{"formula": "BaGeWO6", "sg": "P312, no. 149", "xc": "HSE", "computed band gap [eV]": 3.78}
{"formula": "CaAl2Ge2", "sg": "P-3m1, no. 164", "xc": "r²SCAN, from the Fermi surface", "mean intraband plasma frequency [eV]": 0.90}
{"formula": "AgNiF5", "sg": "C2/c, no. 15", "xc": "r²SCAN+U", "r2SCAN+U BTE phonon MFP at 50% thermal conductivity accumulation at 300 K [nm]": 7.3, "four-phonon contribution to the total scattering rate of heat-carrying phonons at 300 K (BTE, r2SCAN+U) [%]": 25.6}
{"formula": "In3SbSe2", "sg": "I4/mmm, no. 139", "xc": "r²SCAN+rVV10", "density [g/cc]": 6.73, "energy relative to the most stable decomposition products [meV per atom]": 64, "cohesive energy of the solid [eV atom⁻¹]": 3.13, "DOS at the Fermi level [per eV per atom]": 0.30}
{"formula": "ZrNbSb", "sg": "Pnma", "xc": "r²SCAN", "width of the hyperbolic energy window [eV]": 0.00, "C*_ab": 4, "L*": 77.1, "redness (a*)": 0.00, "CIELAB yellow-blue coordinate b*": 4, "lowest of the three principal plasma energies [eV]": 2.63}
{"formula": "ScAlCO", "sg": "P6_3mc, no. 186", "xc": "HSE", "BTE-calculated a-axis lattice thermal conductivity κ_L at T = 300 K at the HSE06 level [W m-1 K-1]": 28.51, "lattice contribution to the thermal conductivity along b at 300 K (Boltzmann transport, HSE06 hybrid functional) [W m-1 K-1]": 28.51, "κ_L along c at 300 K (HSE06, phonon BTE) [W m-1 K-1]": 24.75, "phonon mean free path at 50% cumulative lattice thermal conductivity at 300 K (BTE, HSE06) [nm]": 54.3, "isotopically pure mean κ_L at 300 K (HSE06, BTE) [W m-1 K-1]": 27.29, "proportion of heat-carrying phonon scattering due to 4-phonon interactions at 300 K (Peierls-Boltzmann equation, HSE06 hybrid functional) [%]": 3.4}
{"formula": "BaInO3", "sg": "Pm-3m", "xc": "r²SCAN, quasi-harmonic to first order", "r2SCAN-calculated average linear thermal expansivity at T = 300 K [10⁻⁶/K]": 16.61, "mean linear CTE (300–1000 K, r2SCAN) [10⁻⁶/K]": 18.0, "r2SCAN Grüneisen parameter γ at 300 K": 2.29, "constant-volume thermal pressure coefficient at 300 K from the r2SCAN functional [MPa/K]": 5.59}
{"formula": "Mo12NiSi3", "sg": "Pmmm", "xc": "r²SCAN", "K_0 [GPa]": 265}
{"formula": "Tm2Cu2Hg", "sg": "P4/mbm, no. 127", "xc": "r²SCAN", "E_form [eV atom⁻¹]": -0.40}
{"formula": "Sc3IrZn2", "sg": "Cmmm", "xc": "r²SCAN", "width of the hyperbolic energy window [eV]": 0.00, "C*_ab": 5, "L*": 74, "redness (a*)": 3, "CIELAB yellow-blue coordinate b*": 3, "lowest of the three principal plasma energies [eV]": 3.36}
{"formula": "InTeCl", "sg": "P21/c", "xc": "HSE", "computed band gap [eV]": 2.53}
{"formula": "Bi2TeS2", "sg": "R-3m, no. 166", "xc": "HSE", "computed band gap [eV]": 1.73}
{"formula": "(0 0 1)-oriented HfZrSb surface", "sg": "Pnma, no. 62", "xc": "r²SCAN", "surface energy [J m⁻²]": 1.49}
{"formula": "HfCuAu", "sg": "I4mm", "xc": "r²SCAN", "cell volume per atom [A^3/atom]": 16.7}
{"formula": "GeMoO4", "sg": "C2/m", "case": "(11-1) surface", "xc": "r²SCAN", "surface energy [J m⁻²]": 1.22}
{"formula": "Sm2MgGe2", "sg": "P4/mbm, no. 127", "xc": "r²SCAN", "E_form [eV atom⁻¹]": -0.88}
{"formula": "Nb2Ga3", "sg": "P4/m", "xc": "r²SCAN", "K_0 [GPa]": 146}
{"formula": "FeCo4Ni7", "sg": "P-1, no. 2", "xc": "r²SCAN", "magnetization M [μ_B/atom]": 1.28}
{"formula": "Ti3Ru4Si", "sg": "P4/mmm, no. 123", "xc": "phonons alone in PBEsol, at 300 K", "electronic mean free path ℓ at T = 300 K [nm]": 33.9}
{"formula": "Y4Ni2InSi4", "sg": "C2/m, no. 12", "xc": "r²SCAN", "magnetization M [μ_B/atom]": 0.00}
{"formula": "Nd4Ni3MnO12", "sg": "P-1, no. 2", "xc": "r²SCAN+U", "remark": "4f moments left out", "magnetization M [μ_B/atom]": 0.35}
{"formula": "(11-28)-oriented La2NiP2 surface", "sg": "P6_3/mmc, no. 194", "case": "without spin polarization", "xc": "GGA-PBEsol", "WF [eV]": 3.20}
{"formula": "Ba2OTe", "sg": "P4/nmm, no. 129", "xc": "HSE06 with spin-orbit coupling where it matters, averaged at 300 K, over all directions", "direction-averaged hole mass from HSE06 [m_e]": 0.82}
{"formula": "In5SnAs3Te", "sg": "P1, no. 1", "xc": "r²SCAN+rVV10", "E_form [eV atom⁻¹]": -0.28}
{"formula": "CaGeO3", "sg": "P-1, no. 2", "xc": "r²SCAN", "remark": "without LO-TO splitting", "highest Γ-point phonon frequency [cm-1]": 834}
{"formula": "VSbO4", "sg": "I4_1md, no. 109", "xc": "r²SCAN", "E_form [eV atom⁻¹]": -2.08}
{"formula": "LiYW2O8", "sg": "P2/c", "experiment": "density 6.73 g/cm³ (wolframite type, single crystal)", "xc": "r²SCAN", "density [g/cc]": 6.73, "energy relative to the most stable decomposition products [meV per atom]": -13, "cohesive energy of the solid [eV atom⁻¹]": 6.45}
{"formula": "ullmannite-type BiIrS", "case": "temperature: 300, mass of: S, mass: 128.0", "xc": "Boltzmann equation in r²SCAN+rVV10, with S's mass set to 128", "share of κ_lat due to interband phonon tunnelling at 300 K (r2SCAN, Boltzmann equation, mass substitution on one element) [%]": 0.96, "Γ_4ph/Γ_total of heat-carrying phonons at 300 K (r2SCAN, BTE, mass of one element changed) [%]": 3.5, "phonon MFP at 50% κ_L accumulation at 300 K from the r2SCAN BTE with the atomic mass of one element modified [nm]": 76.4, "BTE-calculated LTC along the a axis at 300 K using r2SCAN with one element assigned a different mass [W m-1 K-1]": 9.89, "b-direction κ_ph at 300 K from the Peierls–Boltzmann equation at the r²SCAN level, with one element assigned a different atomic mass [W m-1 K-1]": 9.89, "κ_ph ∥ c (300 K, phonon BTE, DFT-r2SCAN, modified mass for one element) [W m-1 K-1]": 9.89}
{"formula": "Ga4SnSb2Te", "sg": "I-42m, no. 121", "xc": "HSEsol", "cell volume per atom [A^3/atom]": 28.6}
{"formula": "wurtzite-derived MgGeN2", "experiment": "MgGeN2 (Pna21): band gap 4.28 eV (film, optical transmittance)", "xc": "GGA-PBEsol", "computed band gap [eV]": 2.74}
{"formula": "ordered Sn0.5Ge0.5O2", "sg": "P3_121, no. 152", "xc": "HSE", "computed E_g (direct) [eV]": 4.32}
{"formula": "BaPd2Zn2", "sg": "Fddd, no. 70", "xc": "r²SCAN", "density [g/cc]": 7.13, "energy relative to the most stable decomposition products [meV per atom]": 34, "cohesive energy of the solid [eV atom⁻¹]": 3.19, "DOS at the Fermi level [per eV per atom]": 0.39}